Experiment gives SrCaSi (Pnma) a volume of 30.63 Å³/atom (diffraction).
Q: What does hybrid DFT (HSE06) give for SrCaSi [Pnma, no. 62]?
A: The atomic volume is 30.4 Å^3/atom.

Q: What does r²SCAN+rVV10 give for SrSiH6 [R-3m]?
A: The atomic volume is 9.6 Å^3/atom.

Task: estimate the DFT-PBE result for Li4Sr3Ge2Sb2 [Immm, no. 71].
Answer: atomic volume 24.8 Å^3/atom

Q: What does DFT (r2SCAN) give for K2NiH2 [Fdd2, no. 43]?
A: The atomic volume is 22.2 Å^3/atom.